[HSE03] HfSeS, sheet: valence band maximum below the vacuum level = 6.25 eV
[PET-MAD-S 1.6 (machine-learned potential)] (0001) TaGeSi surface (space group P3_212), t_film = 6.6 Å: specific surface energy = 1.99 J/m²
[DFT (LDA)] SnZrS4 (space group C2/m), sheet, layer number N = 1: valence band maximum below the vacuum level = 6.67 eV
[DFT-PBEsol] ordered Mg0.5Zn0.5O (space group C2/m), Ga_Zn defect (site 2 of 2), 1 in every 6 substituted: calculated largest energy gap near the Fermi level = 1.567 eV, calculated energy gap between occupied and unoccupied states = 0.000 eV [experiment: Mg0.5Zn0.5O (alloy): band gap 4.5 eV (film)]
[PET-OMAD-S (machine-learned potential)] TiHf3CN3 (space group R3m): elastic stiffness coefficient c44 = 190.7 GPa
[DFT (LDA)] Janus SnSSe (space group P3m1) (remark: doubtful: it includes the strain energy of another functional's geometry): ΔHf = -0.40 eV per atom
[MACE-MPA-0+D3(BJ) (machine-learned potential)] (010) InScYN3 surface (space group Imm2), t_film = 4.7 Å: specific surface energy = 1.32 J/m²
[DFT (LDA)] (110) fcc Co surface, t_film = 7.5 Å: net magnetic moment μ = 1.68 μB per atom
[DFT-PBE] CsCu2Br3 (space group Cmcm), neutral Cs vacancy, 24-atom cell, from the pure elements: formation enthalpy = 3.14 eV
[MS2] ordered K1.5Na0.5TeO3 (space group P-3) (remark: doubtful: it includes the strain energy of another functional's geometry): ΔHf = -1.62 eV per atom
[revTPSS] MoAl (space group P2/m): D(E) averaged from about 0.4 eV below to about 0.4 eV above EF = 0.625 states/eV per atom
[WC] CoPt, (110) film, about 11 Å thick, with Si for the outermost Pt: net magnetic moment μ = 0.79 μB per atom
[DFT-PBEsol] PbSnSSe (space group R3m): unit cell dimension a = 4.182 Å, c lattice constant = 20.48 Å
[DFT-PBE] lonsdaleite-type Sn: volume = 37.2 Å^3/atom [experiment: Sn (I41/amd): volume 27.06 Å³/atom (298 K, diffraction)]
[DFT-PBE] CdMg2PI2Cl (space group P4/mmm), neutral Vac_Cl defect, relative to the pure elements, supercell of 28 atoms: formation enthalpy = 2.49 eV
[DFT-PBE] (11-20) ordered InP0.8As0.2 surface (space group R3m), t_film = 8.5 Å: conduction band minimum below the vacuum level = 4.04 eV
[DFT-PBEsol] ordered Ge0.75Si0.25 (space group P3m1), Al_Ge defect (site 5 of 9), 1 in every 27 substituted: substitutional energy = 0.42 eV
[DFT-r2SCAN] Pt2Al3 (space group P-3m1), Ga substituting for Al (11-fold site), 1 in 18: D(E) averaged from about 0.4 eV below to about 0.4 eV above EF = 0.176 states/eV per atom
[SevenNet-0 (machine-learned potential)] (010) Sc2InN3 surface (space group Immm), t_film = 6.8 Å: specific surface energy = 0.93 J/m²
[DFT (LDA)] AlSb, (100) film, approximately 14 Å thick: calculated band gap = 0.00 eV
[DFT-PBEsol] rock-salt LaTe (space group Fm-3m), Hf substituting for La, 1 in 16: D(E) averaged from about 0.4 eV below to about 0.4 eV above EF = 0.746 states/eV per atom
[DFT (LDA)] MoTiN2 (space group P-6): D(E) averaged from about 0.4 eV below to about 0.4 eV above EF = 0.305 states/eV per atom
[DFT-r2SCAN] TiGeSi (space group Imm2) (remark: doubtful: it includes the strain energy of another functional's geometry): ΔHf = -0.25 eV per atom
[DFT-PBE] GaInScN3 (space group P2_1/m): unit cell dimension a = 5.570 Å, cell length b = 3.203 Å, c lattice constant = 7.718 Å, theoretical density = 6.549 g/cm³, average nearest-neighbor distance = 2.205 Å, cell angle beta (conventional cell) = 90.04 °
[DFT-PBEsol] AlCo, (110) film, approx. thickness 8 Å, Ga instead of the outermost Al: D(E) averaged from about 0.2 eV below to about 0.2 eV above EF = 0.717 states/eV per atom
[DFT-PBEsol] CsCl-type MgLi (remark: doubtful: the cell and its end members may not have kept one structure): enthalpy of mixing ΔH_mix with respect to pure Im-3m lithium and Im-3m magnesium = -73.24 meV atom⁻¹
[HSE06@PBE] (001) monoclinic ZrO2 surface (space group P2_1/c), t_film = 5.2 Å: calculated band gap = 5.90 eV [experiment: bulk ZrO2 (P21/c): band gap 5.5 eV]
[DFT-PBE] SrZrO3 (space group Imma) (remark: doubtful): average nearest-neighbor distance = 2.188 Å, unit cell dimension a = 5.857 Å, cell length b = 8.224 Å, c lattice constant = 5.865 Å
[DFT (LDA)] (110) L10 NiCo surface (space group P4/mmm), t_film = 3.4 Å: electron work function = 4.74 eV
[DFT-PBE] (100) ordered In0.25Ga0.25Al0.5N surface (space group I-4), t_film = 11.5 Å: average nearest-neighbor distance = 1.897 Å, distance between the top and bottom atomic planes of the slab = 10.71 Å, separation of the closest pair of atoms = 1.496 Å
[PBE+D3(BJ)] (110) InN surface (space group F-43m), t_film = 10.6 Å: conduction band minimum below the vacuum level = 4.75 eV [experiment: InN (P63mc): electron affinity 5.8 eV (approximate)]
[DFT-PBEsol] (001) LuLaO3 surface (space group Pnma), t_film = 11.6 Å: average nearest-neighbor distance = 2.202 Å, distance between the top and bottom atomic planes of the slab = 10.22 Å, separation of the closest pair of atoms = 2.076 Å